| crystal | symmetry | case | method | remark | formation energy [eV/atom] | observed |
|---|---|---|---|---|---|---|
| Cr1 Os1 Ru4 Ta6 | Immm | - | r²SCAN | - | -0.33 | - |
| Ag1 Al4 Co1 Rh2 | R3̄m | - | r²SCAN | - | -0.65 | - |
| Mo1 S4 Se2 W2 | P3̄m1 | - | PET-MAD-S 1.6 (machine-learned potential) | doubtful: it includes the strain energy of another functional's geometry | -0.58 | - |
| Cu1 La4 Zn3 | Pmm2 | - | r²SCAN | - | -0.25 | - |
| As1 B1 Ca1 O5 | P3₁21 | - | r²SCAN | - | -2.39 | - |
| Co1 Fe1 Ga1 | P3m1 | - | PET-OMat-S (machine-learned potential) | - | -0.18 | - |
| RuFe3Ga4 | P4/mmm | - | DFT-LDA | doubtful: it includes the strain energy of another functional's geometry | -0.23 | - |
| Co1 Fe2 Ni3 Pt2 | Pmmm | - | DFT-LDA | doubtful: it includes the strain energy of another functional's geometry | -0.11 | - |
| Bi2 Ge1 Te4 | R3̄m | 20% unlike-species pairs, R3̄m ordering | PET-MAD-S 1.6 (machine-learned potential) | doubtful: it includes the strain energy of another functional's geometry | -0.19 | Bi2 Ge1 Te4 (alloy, R-3m): formation enthalpy = -114 kJ/mol, or -0.1688 eV/atom (quantitative DTA) |
| Cu1 Te4 Ti2 | C2/m | - | r²SCAN+rVV10 | - | -0.64 | - |
| Ag7 Al2 Au1 Sb1 | Cm | - | GGA-PBEsol | - | -0.08 | - |
| Pb4SnSe5 | R-3m | - | PET-MAD-S 1.6 (machine-learned potential) | - | -0.63 | - |